DFT results

At the rSCAN level, Hf incorporated on the In sublattice (Hf_{In}) in Ga2InAsSb2 (space group I-4m2) (1 of 5 replaced) (remark: doubtful: it includes the strain energy of another functional's geometry) shows a substitution energy E_sub of 0.96 eV.
According to HSE06@PBE, the (11-20) surface of Ga3AlN4 (space group P3m1) (6.3 Å film) has a conduction band minimum below the vacuum level of 3.44 eV.
At the HSE06@PBE level, the (001) surface of NaSb (space group P21/c) (5.5 Å film) shows an IP of 3.94 eV.
At the HSE06@PBE level, Li4SO (space group P4/mmm) shows a calculated electronic band gap of 3.79 eV.
At the PBE level, a (100) slab of NiZrSi2 (space group Pmn21) (d_slab = 7.7 Å) shows a DOS within ~0.2 eV of EF of 0.340 states/eV per atom.
According to optB88-vdW, a two-dimensional (2D) nanosheet of W3Se5S (remark: doubtful) has a conduction band minimum below the vacuum level of 3.78 eV.
At the PBEsol level, GeSi2C2Sn (space group Imm2) shows a DOS within ~0.2 eV of EF of 0.257 states/eV per atom.
According to PBE, Bi incorporated on the Ge sublattice (Bi_{Ge}) in TiZrGe2O8 (space group Immm) (1 of 6 replaced) has a lattice parameter a of 6.119 Å, a cell length b of 6.638 Å, a lattice parameter c of 6.690 Å, an average distance from the impurity site to the 6 nearest atoms of 2.202 Å and a lattice volume change on a per-atom basis of 4.117 %.
At the PBEsol+D3(BJ) level, a neutral Li interstitial in α-MgCl2 (space group R-3m) (36-atom cell, Mg-rich) (remark: doubtful: it includes the strain energy of another functional's geometry) shows a defect formation energy of 1.40 eV.
At the PBEsol level, a neutral C-on-Cl antisite (C_{Cl}) (site 1 of 2) in a sheet of Sc4COCl4 (pure-element reservoirs, 20-atom supercell) shows a defect formation energy of 5.45 eV.
At the PBE+D3 level, Zn3MgO4 (space group Pm-3m) shows a calculated largest energy gap near the Fermi level of 0.994 eV and a calculated energy of the lowest unoccupied state relative to the highest occupied state of 0.994 eV. Experimentally, Mg0.25Zn0.75O (alloy, wurtzite, P63mc) has a band gap of 3.8 eV (film, 300 K, optical absorption).
According to optB88-vdW, the (110) surface of NbRh (space group P4/mmm) (6.0 Å film) (remark: doubtful: it includes the strain energy of another functional's geometry) has an E_surf of 2.55 J/m2.
At the PBEsol level, a neutral O vacancy defect (Vac_{O}) (site 2 of 3) in Ta2O5 (space group C2/m) (28 atoms per supercell) shows a calculated largest energy gap near the Fermi level of 1.926 eV and a calculated energy of the lowest unoccupied state relative to the highest occupied state of 1.094 eV. Experimentally, undoped Ta2O5 (Amm2) has a band gap of 4.0 eV (powder, diffuse reflectance).
At the r²SCAN level, a neutral W-on-Al antisite (W_{Al}) in AlW4Nb2Ta (space group P4/mmm) (pure-element reservoirs, 32-atom supercell) shows a defect formation energy of -0.98 eV.
At the PBE level, a (001) slab of orthorhombic FeTe2 (d_slab = 9.7 Å) (remark: doubtful) shows a ⟨dNN⟩ of 2.467 Å, a slab thickness d between the centres of the outermost atoms of 7.875 Å and a min. internuclear distance of 2.404 Å.
At the PBEsol level, Si substituting for Ge (site 3 of 3) in a sheet of GeP (1 in 18) shows a substitution energy E_sub of -0.30 eV.
According to PBE, a (0001) slab of A-type Sc2O3 (d_slab = 11.1 Å) has an IP of 6.94 eV.
At the LDA level, InSc3 (space group Pm-3m) shows a DOS within ~0.2 eV of EF of 1.754 states/eV per atom and a mean magnitude of the group velocity on the Fermi surface of 1.792 10⁵ m/s.
At the MACE-MPA-0 (machine-learned potential) level, Cd6S4TeSe (space group C222) shows a mean atomic volume of 28.5 Å³ per atom.
At the RPBE level, a (0001) slab of β-Sn3N4 (space group P63/m) (d_slab = 6.9 Å) shows an IP of 4.94 eV. Measurements on Sn3N4 (Fd-3m) find an ionisation energy of 5.9 eV (film).
At the r²SCAN+D3(BJ) level, a neutral Se vacancy defect (Vac_{Se}) (site 3 of 4) in MoWS2Se2 (space group P3m1) (36 atoms per supercell) shows an average outward displacement of the defect's nearest neighbors of -0.034 Å and a max. displacement of host atoms of 0.052 Å.
At the PBEsol level, a (001) slab of CaRb2H4 (with a thickness of about 15 Å) shows a conduction band minimum below the vacuum level of 1.01 eV.
At the SevenNet-0 (machine-learned potential) level, CoMnTaSc (space group P4mm) shows a minimum optical phonon frequency ω_min at the Γ point (imaginary modes negative) of 105.2 1/cm.
At the r²SCAN+D3(BJ)-ATM level, layered NbLiO2 shows a calculated electronic band gap of 1.84 eV.